Simulation summary

Calculations on ordered BaAl1.5Ga0.5O4 (P3) with SOGGA11 (remark: doubtful: the cell and its end members may not have kept one structure) yield a BaAl2O4–BaGa2O4 mixing energy (P6322 endmembers as reference) of 2.334 meV/atom.
Calculations on Ge substituting for Sb (site 1 of 2) in In6NPSb4 (Pmm2) (1 in 8) with PET-MAD-S 1.6 (machine-learned potential) yield a ΔE_sub of 0.72 eV.
With r²SCAN, we obtain for the (11-20) surface of BaSrO2 (P-6m2) (9.1 Å film) a nearest-neighbor distance averaged over all atoms of 2.489 angstrom, an extent of the slab's atomic coordinates along the surface normal of 7.626 angstrom and a shortest interatomic distance d_min of 2.394 angstrom.
With evGW0@r2SCAN, we obtain for a neutral selenium vacancy (site 1 of 3) in ordered GeSe0.75Te0.25 (Pm) (simulation box of 32 atoms) a computed maximum gap around the Fermi energy of 0.697 eV and a computed energy separation between the highest filled and lowest empty states of 0.697 eV.
With r²SCAN, we obtain for Mg7In2 (P-31m) an a-axis length of 5.523 angstrom, a cell parameter along the c axis of 7.745 angstrom, a mass density of 3.245 g/cc, a nearest-neighbor distance averaged over all atoms of 3.166 angstrom and a shortest interatomic distance d_min of 3.164 angstrom.
Calculations on ZrPd14Sn (P4/mmm) with r2SCAN+SOC yield a density of states within about 0.4 eV of the Fermi energy of 0.911 states/eV per atom.
Calculations on tin substituting for phosphorus (4-fold site) in MgP4 (P21/c) (1-in-32 replacement) with r2SCAN+D3(BJ) yield a net spin magnetization integrated over the cell of 1 Bohr magnetons and a highest spin magnetic moment among all atomic sites of 0.185 Bohr magnetons.
With GGA-PBEsol, we obtain for ordered ZnAs0.25P1.75 (P1) an electron effective mass m* of 0.49 m_0.
With GGA-PBEsol, we obtain for Cu2HgSiS2Se2 (Fmm2) a lowest q = 0 optical phonon frequency ν_opt (minus sign if imaginary) of 32.92 cm-1.
Calculations on the Sr2CaP4(010) surface (Fdd2) (film 12.8 angstroms in thickness) with r²SCAN yield a γ_surf of 0.58 J/m^2.
Calculations on a neutral selenium vacancy (site 2 of 5) in ordered Cd0.4Zn0.6Se (R3m) (simulation box of 40 atoms) with HSE12 yield a computed maximum gap around the Fermi energy of 2.157 eV and a computed energy separation between the highest filled and lowest empty states of 2.157 eV.
Calculations on carbon substituting for germanium (site 2 of 4) in SnSi2Ge3 (P-4m2) (1-in-12 replacement) with r²SCAN yield a ΔE_sub of 1.90 eV.
Calculations on MoOBr4 (I4) with sX-LDA yield a computed maximum gap around the Fermi energy of 0.952 eV and a computed energy separation between the highest filled and lowest empty states of 0.952 eV.
Calculations on Sc2Co2Si (Immm) with GGA-PBEsol yield a lowest q = 0 optical phonon frequency ν_opt (minus sign if imaginary) of 158.9 cm-1.
With r2SCAN+rVV10, we obtain for Sn substituting for Al in Cr3Al (Pm-3n) (1 in 8) a density of states within about 0.4 eV of the Fermi energy of 0.674 states/eV per atom.
Calculations on Sr4Au2N (I4/mmm) with SevenNet-0 (machine-learned potential) yield a lowest q = 0 optical phonon frequency ν_opt (minus sign if imaginary) of 32.91 cm-1.
Calculations on the V2NbTa2C5(110) surface (I4/mmm) (film 4.3 angstroms in thickness) with optB88-vdW yield a density of states within about 0.2 eV of the Fermi energy of 0.450 states/eV per atom.
Calculations on indium substituting for silicon in Fe2Si (P-3m1) (1-in-12 replacement) with r²SCAN (remark: doubtful) yield a ΔE_sub of 2.37 eV.
With GGA-PBEsol, we obtain for the Ba2Mg2Ga(001) surface (C2/c) (film 11.2 angstroms in thickness) a γ_surf of 0.60 J/m^2.
Calculations on a neutral Nb vacancy (next to 4 Nb and 4 W) in Nb5W (Cmmm) (24-atom cell, W-rich) with OFR2 (remark: doubtful: it includes the strain energy of another functional's geometry) yield an E_f of 3.79 eV.
Calculations on selenium substituting for sulfur (site 7 of 12) in GeS2 (Pc) (1-in-24 replacement) with GGA-PBEsol yield an a-axis length of 6.788 angstrom, a unit cell dimension b of 22.64 angstrom, a cell parameter along the c axis of 6.792 angstrom, a mean dopant–neighbour distance over the 2 closest atoms of 2.367 angstrom and a lattice volume change on a per-atom basis of 0.549 %.
With DFT-LDA, we obtain for ZrGe3 (Cmcm) a computed energy gap of 0.00 eV.
With r²SCAN, we obtain for ordered Ca2IrRhAl0.5Ga0.5 (C2) a compression modulus of 92 GPa.
With PET-OMat-S (machine-learned potential), we obtain for VHf2Se2S4 (C2/m) (remark: doubtful: it includes the strain energy of another functional's geometry) a VHf2Se6–VHf2S6 mixing energy (P-31m endmembers as reference) of -0.527 meV/atom.
Calculations on a neutral Te vacancy (site 3 of 4) in Zr3TiTe8 (C2/m) (24-atom cell, from the pure elements) with PET-MAD-S 1.6 (machine-learned potential) (remark: doubtful: it includes the strain energy of another functional's geometry) yield an E_f of 2.60 eV.
When CuFeS2 (I-42d) is measured, the volume is 18.22 Å³/atom (diffraction). Calculations on CuFeS2 (I-42d) with r²SCAN (remark: not the ground state; doubtful) yield a cell volume per atom of 16.3 Å^3/atom.
With HSE, we obtain for the ordered In0.5Ga0.5P(11-20) surface (R-3m) (film 4.0 angstroms in thickness) an IP of 5.26 eV.
Calculations on neutral antisite titanium on the aluminum sublattice in TiAlTa2C4 (P2/m) (vs. pure elements, 32 atoms/cell) with PET-OMAD-S (machine-learned potential) yield an E_f of -2.92 eV.
Calculations on LaTl2P2S7 (C2/m) with r²SCAN yield an a-axis length of 20.82 angstrom, a unit cell dimension b of 6.687 angstrom, a cell parameter along the c axis of 9.672 angstrom and an interaxial angle β in the conventional cell of 109.0 degrees.
Calculations on the AuAsTe(100) surface (C2/m) (film 11.8 angstroms in thickness) with HSE yield a computed energy gap of 0.00 eV.
Calculations on chlorine substituting for bromine in a sheet of Cu2MoBr6 (1-in-24 replacement) with HISS (remark: doubtful) yield a computed maximum gap around the Fermi energy of 1.273 eV.
As measured, bulk ZnSe0.5Te0.5 (alloy, F-43m) has a band gap of 2.12 eV. With HSE, we obtain for the (110) surface of Zn2SeTe (I-42d) (6.2 Å film) a computed smallest valence-to-conduction band gap at the same k-point of 2.699 eV.